In2GeSiO7 in Cm
functional: PBEsol
calculated smallest direct gap: 2.055 eV

antifluorite Li2Te, at 1.5 gigapascals
functional: PBE
calculated band gap: 2.43 eV

NbTaTi2Si4 in Pmmm
functional: MS2
density of states within about 0.2 eV of the Fermi level: 0.417 states/eV per atom

SnCaO3 in Pm-3m, with the lattice vectors of PbSnO3
functional: HSE06@PBE
calculated band gap: 2.47 eV
experiment: unstrained SnCaO3 (Pnma): optical gap = 4.44 eV (at an unstated temperature)

InS in Fm-3m
functional: PET-OMAD-S (machine-learned potential)
remark: doubtful: it includes the strain energy of another functional's geometry
energy of formation: -0.46 eV/atom
experiment: InS (Pnnm): formation enthalpy = -140.6 kJ/mol (298 K)

CaSrF4 in Imma
functional: HSE06@PBE
calculated band gap: 9.10 eV

SnPbS2 in R-3m
functional: PBE
bulk modulus: 51 GPa

Ba2STe in R-3m, -0.75% biaxial strain parallel to (0001)
functional: PBEsol
volume: 36.3 Å³/atom

NbTaKNaO6 in R3
functional: MACE-MPA-0 (machine-learned potential)
elastic constant C44: 22.08 GPa
Poisson's ratio (Hill average): 0.271
longitudinal speed of sound in a polycrystal: 4.782 km/s
transverse speed of sound in a polycrystal: 2.680 km/s
elastic Debye temperature: 362.4 K

ZnCaO2 in R3m
functional: PBEsol
volume: 14.5 Å³/atom

TiZr3O8 in I-42m, -2% biaxial strain parallel to (110)
functional: PBEsol
lattice constant a: 5.042 Å
lattice constant c: 10.17 Å
density: 5.779 g/cm³
mean distance to the nearest neighbour: 1.976 Å
shortest distance from O to its first shell of neighbours: 1.840 Å
longest distance from O to its first shell of neighbours: 2.200 Å

AlAgCs2F6 in Fm-3m
functional: MACE-MPA-0 (machine-learned potential)
bulk modulus: 41 GPa